Calculated properties

formula, space group, case, method, remark, E_f [eV per atom], experimental value
SrZrSbAsO8, No. 8, -, PBEsol, -, -2.1, -
K2Cu2CrTe4, No. 12, -, HSE06, doubtful: it includes the strain energy of another functional's geometry, -0.6, -
NaSnF2I, No. 11, -, r2SCAN, -, -2.1, -
WO2, Fm-3m, -, rMS-RPBEl, -, -1.0, "WO2 (P21/c): formation enthalpy = -589.6 kJ/mol (298 K, Kubaschewski thermochemical tables)"
CaRu2BPb2, No. 123, -, LAK, -, 0.0, -
Sr4As2ClBr, No. 74, -, HSE06, -, -1.7, -
Ca4Hf3O10, I4/mmm, -, SevenNet-0 (machine-learned potential), -, -3.2, -
NaIn2GaI4, P2/m, -, PET-OMat-S (machine-learned potential), -, -0.7, -
NaAgF2, No. 51, -, r2SCAN, -, -2.0, -
SrY2S3, No. 164, "P3m1 chemical order, 17% hetero-pairs", r2SCAN, -, -2.3, -
In3Ga3PAs5, No. 146, -, r2SCAN, -, -0.4, -
In4Ga2Sb3As3, No. 115, -, PBEsol, -, -0.1, -
TiSTe, No. 24, -, PBEsol, -, -0.7, -
Ba2LuBiO6, No. 12, -, SCAN, -, -2.7, -
CaPdGa2Ge, No. 107, -, HSE06, -, -0.7, -
SnGe4Pb7, No. 156, -, rSCAN, doubtful: it includes the strain energy of another functional's geometry, 0.3, -
Ca4MgIn3, No. 166, -, PBEsol, -, -0.4, -
Lu3Si5N9O, No. 57, -, PBEsol, -, -1.6, -
NbTe, No. 194, -, PET-OMat-S (machine-learned potential), -, 0.0, -
KNaNb2O6, No. 38, -, HSE06, -, -2.6, -
K5HF4, R-3m, -, PBEsol, -, -2.2, -
GeSn3S5Te3, No. 156, -, mBEEF, doubtful: it includes the strain energy of another functional's geometry, -0.1, -
C8H6N2O2S4, No. 2, -, optB88-vdW, -, -0.3, -
Sr2PtCd, No. 160, -, HSE06, -, -0.5, -